First-principles data

| formula | symmetry | theory | calculated least direct gap [eV] | lab value |
|---|---|---|---|---|
| K16Si7O12 | P-43n, no. 218 | DFT-HSE06 | 3.55 | - |
| FeZn3O4 | I-42m, no. 121 | DFT-HSE06 | 0.54 | - |
| AlInO3 | R3c, no. 161 | DFT-HSE06 | 4.12 | - |
| rhombohedral YOF | R-3m | DFT-r2SCAN | 5.49 | band gap 7.2 eV (powder) |
| AlZnCl4 | P-3, no. 147 | DFT-HSE06 | 4.60 | - |
| CsI3 | R-3m | DFT-PBE | 1.91 | CsI3 (Pnma): band gap 1.79 eV (single crystal) |
| Sn4O9P2 | I-42d, no. 122 | r2SCAN+rVV10 | 3.24 | - |
| ZnSeO3 | Pnma | DFT-HSE06 | 5.40 | - |
| K2P2S6 | Immm, no. 71 | DFT-HSE06 | 2.73 | - |
| Mg2GePBr5 | P3m1 | DFT-HSE06 | 2.52 | - |
| Se5S | C2/c, no. 15 | DFT-HSE06 | 0.70 | - |
| BiLi3Se2Br2 | R-3m, no. 166 | r2SCAN+D4 | 2.19 | - |